Computed values

Q: What does r2SCAN meta-GGA give for VNb2 in P-3m1?
A: The ρλ along the c-axis is 4.949 10⁻¹⁶ Ω m².

Task: estimate the DFT (PBEsol) result for layered LiMoO2 in R-3m.
Answer: volume per atom 8.8 Å3/atom

Q: What does HSE06 hybrid DFT give for RbCdP in P63/mmc (at the lattice parameters of KCdP)?
A: The calculated lowest direct bandgap is 1.178 eV.

Task: estimate the DFT (PBEsol) result for KRb3BrCl3F4 in Amm2.
Answer: formation energy per atom -1.87 eV per atom

Task: estimate the HLE16 result for NaK3ZrSe4 in P-43m.
Answer: calculated bandgap energy 2.58 eV

Q: What does GAM give for PdSi2 in Fm-3m (at the lattice parameters of NiSi2)?
A: The min. optical phonon freq. at Γ (imag. as negative) is 399.4 cm^-1.

Q: What does HSE06 hybrid DFT give for ZrWVN2 in Cc (remark: doubtful: it includes the strain energy of another functional's geometry)?
A: The formation energy per atom is -0.89 eV per atom.

Q: What does r2SCAN+SOC give for TaVGe in Fmmm?
A: The formation energy per atom is -0.22 eV per atom.

Q: What does DFT (PBEsol) give for Cd2HgZnS3Se in Pm?
A: The volume per atom is 24.2 Å3/atom.

Q: What does GFN1-xTB (tight binding) give for ordered Ga0.5Al0.5P in C2/m?
A: The volume per atom is 23.1 Å3/atom.

Task: estimate the vdW-DF3-opt1 result for SrZn2PbTeSe3 in Pm.
Answer: formation energy per atom -0.83 eV per atom

In experiments on unstrained InP (zinc blende, F-43m), the highest zone-centre phonon is 302 cm⁻¹ (confocal micro-Raman).
Task: estimate the PET-MAD-S 1.6 (machine-learned potential) result for wurtzite indium phosphide in P63mc (under uniaxial strain of +0.75% in the [1-100] direction) (remark: without LO-TO splitting).
Answer: highest phonon wavenumber at q = 0 (without LO–TO splitting) 320 cm^-1

Q: What does PBEsol+SOC give for TiAg2Au in Fmmm?
A: The magnetization M is 0.18 Bohr magnetons per atom.

Q: What does r2SCAN meta-GGA give for Heusler GdPd2In ((001)-plane biaxial strain: +1%)?
A: The min. optical phonon freq. at Γ (imag. as negative) is 66.37 cm^-1.

Q: What does MN15-L give for VMnGa in I4mm (under uniaxial strain of -1.5% in the [001] direction)?
A: The density of electronic states g(E) within roughly 0.2 eV on either side of the Fermi level is 0.934 states/eV per atom and the Fermi-surface average of vF is 2.470 10⁵ m/s.

Task: estimate the GFN1-xTB (tight binding) result for ordered PbSe0.5Te0.5 in R-3m ((0001)-plane biaxial strain: -3%).
Answer: volume per atom 27.4 Å3/atom

Task: estimate the r2SCAN+D3(BJ) result for Sn3S5Se in P31m ((0001)-plane biaxial strain: -0.75%).
Answer: relative change in the (0001) interplanar spacing 0.581 %

Q: What does HSE06 hybrid DFT give for Ga2Al2Sb3P7 in Imm2?
A: The calculated bandgap energy is 0.00 eV.

Q: What does AM05 give for Cu2ZnBr4 in P-42m (under an applied pressure of 3 GPa)?
A: The volume per atom is 23.0 Å3/atom.

Task: estimate the PET-MAD-S 1.6 (machine-learned potential) result for ZrRuTe in F-43m.
Answer: volume per atom 20.8 Å3/atom

Task: estimate the DFT (PBEsol) result for Au2In2BiSb in P-4m2 ((001)-plane biaxial strain: +1%).
Answer: min. optical phonon freq. at Γ (imag. as negative) 41.90 cm^-1

Task: estimate the r2SCAN meta-GGA result for WTi2Al in P42/mmc (on the lattice of WMo2Al).
Answer: density of electronic states g(E) within roughly 0.2 eV on either side of the Fermi level 1.276 states/eV per atom

Q: What does HSE06 hybrid DFT give for ZnInAlS4 in I-4?
A: The average electron effective mass is 0.25 m₀.

Q: What does N12 give for TaVGa in Imma?
A: The volume per atom is 14.9 Å3/atom.